First-principles data

* Ruddlesden-Popper Ba2ZrO4 [I4/mmm]: r2SCAN+rVV10 (remark: this method missed its lab check; functionals give different space groups) calculated band gap 3.61 eV
* GaN, Mn_Ga, charge -1, spin 5/2, about C3v symmetry, nucleus: N with 4 Ga at 1.95 to 1.96 Å, 3.23 Å from the atom with the most spin: DD-PBE0 on HSE06 geometries a_iso(¹⁴N) 0.61 MHz, axial part b of the ¹⁴N hyperfine interaction (A∥ = a_iso + 2b) 0.19 MHz, ¹⁴N quadrupole coupling constant e²qQ/h 0.06 MHz, net spin within the atom's Voronoi cell 0.009 electrons
* gas-phase reaction Ir(C2H4)2Cp → Ir(C2H4)Cp + C2H4: a collision-limit estimate on CCSD(T)//PBE0-D3(BJ) with Lindemann falloff (remark: not checked against measurements) log10 of the upper-bound rate coefficient in s⁻¹ (300 °C, 100 Pa N2 buffer gas) -0.1
* overall reaction 2 PtCl2(CO)2(g) + 8 SiHCl3(g) → Pt2Si(s) + 7 SiCl4(g) + 4 CO(g) + 4 H2(g): CCSD(T) with measured sublimation enthalpies and rev-vdW-DF2's formation energy of the solid change in enthalpy on reaction, ΔH, at 298 K -4.75 eV
* CF2/a-SiO2 (4.1 F nm⁻²), associative (non-dissociative) adsorption at 0.69 nm⁻²: r2SCAN+rVV10 (remark: not checked against measurements; one small patch, and a learned potential made the glass; the surface is metastable, as it has a lower form; at best metastable, as a reacted form is lower in r2SCAN+rVV10) electronic adsorption energy ΔE_ads, exothermic negative -0.32 eV
* amorphous Al2O3/amorphous InGaZnO4 heterostructure, O vacancy with added 2 F (charge 0; 0.5 Å into the amorphous Al2O3 from the interface; nearest its centre are F at 0.9 Å, F at 1.4 Å and Al at 1.6 Å) in a stack: PBEsol on HSE06 geometries (remark: atoms' shifts narrowly missed their lab check; one small model of the interface; includes a wider rearrangement of the stack; atoms move off their sites) change in initial-state Al 2p binding energy caused by the defect at one atom 1.6 Å from its centre 0.95 eV, change in initial-state Al 2p binding energy caused by the defect at one atom 2.2 Å from its centre 0.25 eV, initial-state O 1s core-electron binding energy shift (ΔCEBE) induced by the defect on one atom lying 2.4 Å from its centre, the lower in value of 2 classes at that radius -0.14 eV, defect-induced initial-state O 1s binding-energy shift for one atom 2.4 Å from the defect center (higher-valued of 2 site types at that distance) 0.38 eV, change in initial-state Al 2p binding energy caused by the defect at one atom 2.5 Å from its centre 0.29 eV, change in initial-state O 1s binding energy caused by the defect at one atom 2.5 Å from its centre 0.81 eV
* F-terminated Si(100)-(2×1) (one F per dimer atom), one impact of a neutral 50 eV Ar atom, incident along the normal, on a line that passes 1.31 Å from Si 2.5 Å below the top and 0.63 Å from Si 3.9 Å below the top, slab at 0 K: PBEsol on r2SCAN geometries (remark: not checked against measurements; one trajectory, not a mean) lasting energy change (of the relaxed slab holding the Ar and whatever left it, at rest, over the untouched slab and the free projectile) 5.05 eV
* hexagonal La2O3, Nb_La: HSE06 (remark: a further charge may be stable) most positive thermodynamically stable charge state 2 e
* an isolated pair of neutral Kr and Te atoms, lowest electronic state found, relative to the separate atoms: scalar-relativistic Hartree-Fock (remark: not checked against measurements) energy relative to the separated atoms at R = 3.5 Å 0.161 eV, energy relative to the separated atoms at R = 3.75 Å 0.078 eV
* B2H6 on fluorinated m-HfO2(-111), surface F density 18.3 × 10¹⁴ cm⁻², associative (non-dissociative) adsorption at 0.76 nm⁻²: r2SCAN+rVV10 (remark: the surface is metastable, as it has a lower form) deformation energy of the surface 0.11 eV, adsorbate deformation energy 0.03 eV, interaction term of the adsorption energy, with adsorbate and surface in their deformed geometries -0.52 eV, E_ads,nl (nonlocal dispersion part of the adsorption energy) -0.23 eV
* single Ru adatom at a square-microfacet (A-type) step on Ru(0001) with Ge occupying every third site along its edge: transition-state theory on PBEsol (remark: the same calculation in r2SCAN+rVV10 missed its lab check on barriers; functionals disagree on its spin; the added element's arrangement is assumed) single-path hop rate of a step-attached adatom along the step foot at 25 °C 1.3e-14 s⁻¹, single-path hop rate of a step-attached adatom along the step foot at 100 °C 2.9e-09 s⁻¹, single-path hop rate of a step-attached adatom along the step foot at 250 °C 0.0035 s⁻¹, single-path hop rate of a step-attached adatom along the step foot at 400 °C 8.2 s⁻¹
* tetragonal KNbO3 with a 180° domain wall parallel to (100), biaxially strained by -2% in the plane perpendicular to the polarization: HSE06 on r2SCAN+rVV10 geometries (remark: not checked against measurements) areal energy density of the domain wall 24.9 mJ/m²
* LuCoC2 [Amm2], c > b > a: r²SCAN lattice constant a 3.435 angstrom, cell parameter along the b axis 4.442 angstrom, cell length c 5.910 angstrom; vs observed: a = 3.423, b = 4.489, c = 5.992 Å (orthorhombic CeNiC2-type, 298 K, Amm2 setting, single crystal XRD, on the paper's own axes)
* an O vacancy with added F near the interface of amorphous Al2O3 on amorphous InGaZn4O7, 0.2 Å into the amorphous InGaZn4O7 from interface 2: HSE06 (remark: one site in one model; shallow levels aren't counted; includes a wider rearrangement of the stack) stable charge state q for any E_F in the a-InGaZn4O7 gap 1 e
* HfO2/SiO2/(110) Si heterostructure, Si atom (bonded to 4 O at 1.60 to 1.64 Å; 4.0 Å from the defect's centre; 1.4 Å into the amorphous SiO2 from the Si/SiO2 interface at the channel's upper face) at a Si dangling bond (backed by three Si, a centre of the Pb family) (charge 0; spin moment 1 μB; 0.9 Å into the Si from the Si/SiO2 interface at the channel's upper face) in a stack: PBEsol ΔSCF on HSE06 geometries (remark: atoms' shifts narrowly missed their lab check; one small model of the interface; the frozen core made Si's shifts 12% too large in test molecules) initial-state term of ΔE_B(Si 2p) relative to the same atom in the defect-free model 0.08 eV, screening part of the defect-induced Si 2p core-level shift (same atom, with vs. without the defect) -0.03 eV
* inward diffusion of C at the Al/Ni-terminated NiAl(110) surface, 1.4 C atoms/nm², from its most stable site on the surface to that up to 2.15 Å deep: rev-vdW-DF2 (remark: not checked against measurements) overall activation barrier E_a (not ZPE-corrected) 0.91 eV, ZPE-corrected barrier minus uncorrected barrier -0.02 eV, rate prefactor ν at 300 °C 6.8e+12 s⁻¹
* amorphous InGaZnO4 (cooled at 270 K/ps), In atom (with a share of the trapped electrons; neighbours O at 2.22, 2.24 and 2.36 Å; nearest metal Ga at 3.05 Å; 2.69 Å from the defect) at interstitial H (charge -1; as a hydroxyl; nearest metals Zn at 2.5 Å, In at 2.5 Å, In at 2.7 Å, Zn at 2.7 Å and Zn at 2.8 Å): HSE06 ΔSCF on r2SCAN geometries (remark: not checked against measurements; a learned potential made the glass; the structure isn't a minimum in HSE06; it may ionize in a larger cell; metals trap two of the electrons, and in HSE06 such forms are almost never as stable as charge +1; includes a lasting rearrangement of the glass; without the cell's charged background, about 0.2 eV higher per unit of positive charge) In 3d core-level binding energy shift relative to the In average in the defect-free film -0.86 eV
* clean tungsten (110) surface, reaction [C2H5S]* + HfCl4 → Cl* + [C2H5S]HfCl3* at a full inhibitor layer of diethyl sulfide (bound by Et2S → C2H5S* + C2H5*; 2.7 per nm²), 1.48 nm² supercell: rev-vdW-DF2//r2SCAN+rVV10 (remark: not checked against measurements) reaction energy to the adsorbed products, relative to the separated reactants -0.42 eV
* the reaction Mo(PF3)6(g) + Si2H6(g) → MoSi2(s) + 6 PF3(g) + 3 H2(g): r2SCAN+rVV10//rev-vdW-DF2 (remark: this method missed its lab check, putting depositions too far uphill) reaction energy from total electronic energies 2.40 eV, reaction free energy at 200 °C with each gas at 1 bar -2.94 eV, reaction free energy at 300 °C with each gas at 1 bar -3.94 eV, reaction free energy at 400 °C with each gas at 1 bar -4.93 eV
* a-Si3N4 with an areal density of 4.3 per nm² for NH2 and 4.3 per nm² for NH, reaction N-H* + butanal → N-(butanal·H)*, A = 1.16 nm², P = 10 Pa: transition-state theory on ωB97M-V//r2SCAN+rVV10 (remark: r2SCAN+rVV10 missed its lab check on sticking probabilities; includes a surface proton's move; its edge-sharing tetrahedra may be unusually reactive; one patch of a glass that a learned potential made; the product can fall back, so it assumes a further step that takes 1 s; the slab has a lower form; with estimated vibrations) log10 of the net turnover frequency in s⁻¹ at 150 °C, neglecting competing reactions -14.9, log10 of the net turnover frequency in s⁻¹ at 250 °C, neglecting competing reactions -14.9, log10 of the net turnover frequency in s⁻¹ at 350 °C, neglecting competing reactions -14.8, log10 of the net turnover frequency in s⁻¹ at 450 °C, neglecting competing reactions -14.8
* interstitial H near the a-HfO2/a-InGa3Zn2O8 interface, depth of 0.9 Å in amorphous InGa3Zn2O8 from interface 1, 1 O neighbor(s) in charge state +1, 1 O neighbor(s) in charge state -1: r²SCAN (remark: one site in one model; includes a wider rearrangement of the stack; the H stays a proton, with its electrons on the stack's own atoms; the same calculation in HSE06 missed its lab check) Hubbard U of the defect level, U_eff, with q = 0 as the middle charge state -2.24 eV
* amorphous In-Ga-Zn oxide (In:Ga:Zn = 10:1:1), O atom (bonded to 2 In and 1 Ga; 2.84 Å from the defect) at an O vacancy holding one H (charge +1; as H on metal; the missing O was bonded to 2 In, 1 Ga and 1 Zn; nearest metals In at 2.1 Å, Zn at 2.2 Å, In at 2.2 Å, Ga at 2.4 Å and In at 3.6 Å): r²SCAN (remark: such values missed their lab check; a learned potential made the glass) ¹⁷O quadrupolar coupling constant C_Q 5.41 MHz, electric-field-gradient (EFG) asymmetry η 0.32
* N at the Σ9 (111)/(-1-15)[1-10] asymmetric tilt grain boundary in fcc Cu, one solute atom per 1.00 nm²: r²SCAN (remark: only its sign was checked against measurements) Rice-Wang change in work of separation per solute atom, solute at its most stable site on either fracture surface (negative if embrittling) -1.08 eV, Δ(2γ_int), solute at its most stable site on either fracture surface -0.17 J m-2
* thermal ALD of TiSi2 on Si-terminated C54-TiSi2(111) from Ti(C6H6)2, then Si3H8, doses: 10 Pa for 2 s then 100 Pa for 10 s, with 5 s purges: a mean-field microkinetic model on r2SCAN+rVV10//rev-vdW-DF2 (worse than guessing on published processes) (remark: this model missed its lab check; the model has no sink for the precursor's carbon, so any that stays limits growth; saturation is unsure, as dense layers rebuild the surface; no growth of TiSi2, with solid SiC favoured; that may be false, as this functional puts deposition too far uphill; the lack of growth may be false, as a ligand can't leave in the model) net growth per cycle of silicon at a deposition temperature of 100 °C 0.00 atoms/nm², net growth per cycle of titanium at a deposition temperature of 100 °C 0.00 atoms/nm²
* one Mg adatom on free-standing monolayer h-BN with a four-atom hole (one N and its three neighbours) whose 6 rim atoms are replaced by O: rev-vdW-DF2 on r2SCAN+rVV10 geometries (remark: not checked against measurements; the saddle is unconfirmed) trans-sheet penetration energy barrier measured from the as-landed position 0.92 eV
* vacancy-compensated Y-doped Pca2₁ Hf0.5Zr0.5O2, Y on 6.25% of cation sites and vacancies on 1.56% of O sites, (111) epitaxial film, +3% biaxial strain, alloy modeled by one Hf15Zr15Y2O63 SQS, polarization reversal of 32 formula units along the lowest path found without constraints: HSE06 on r2SCAN+rVV10 geometries calculated band gap (at the transition state) 5.20 eV
* zinc-blende Si0.5Ge0.5 [F-43m], Cu_i, an ordered alloy, charge 0, spin 1/2, about Td symmetry, nucleus: Ge with 4 Si at 2.40 Å, 4.81 Å from the atom with the most spin, mean of 4 alike: HSE06 (remark: probably depends on the cell's size; the isotropic part lacks core polarization) isotropic ⁷³Ge hyperfine constant -7.73 MHz, ⁷³Ge axial hyperfine parameter b (defined by A∥ = a + 2b) -0.10 MHz
* InN, Si_N: r²SCAN number of unpaired electrons (q = +4) 1, μ_Si in the PAW sphere at defect charge state q = +4 0.11 μ_B
* Mo(PF)F2* → Mo(PF)F* + F* on Mo(110): rev-vdW-DF2 r(Mo···F) of the scissile bond in the transition structure 2.21 angstrom, transition-state imaginary-mode wavenumber with immobile slab atoms, sign dropped 42 cm⁻¹, net Bader charge of the adsorbate at the transition state -1.44 e, change in forward activation energy on including zero-point energy -0.01 eV
* dissociation of adsorbed B2 into 2 adsorbed B atoms on Co/Si-terminated CoSi(100): optB88-vdW//rev-vdW-DF2 (remark: not checked against measurements; the surface itself rearranges) reaction energy for separately adsorbed reactants and products 1.82 eV
* Ti2AlC [P63/mmc], interstitial Co: RPBE on r2SCAN geometries (remark: not checked against measurements) Co defect formation energy (reference: elemental bulk Co) 0.68 eV
* GaN (wurtzite), Ca content 16.7% and Ti content 16.7% of cation sites, fully relaxed, one Ga32Ca8Ti8N48 SQS, uniform switching through the layered hexagonal (P6_3/mmc) structure: PBEsol (remark: the same calculation in r2SCAN+rVV10 missed its lab check; real films switch at far lower fields) E_c (intrinsic, max. path slope, forward) 24.4 MV/cm, intrinsic coercive field from the maximum slope of the switching path, backward 24.4 MV/cm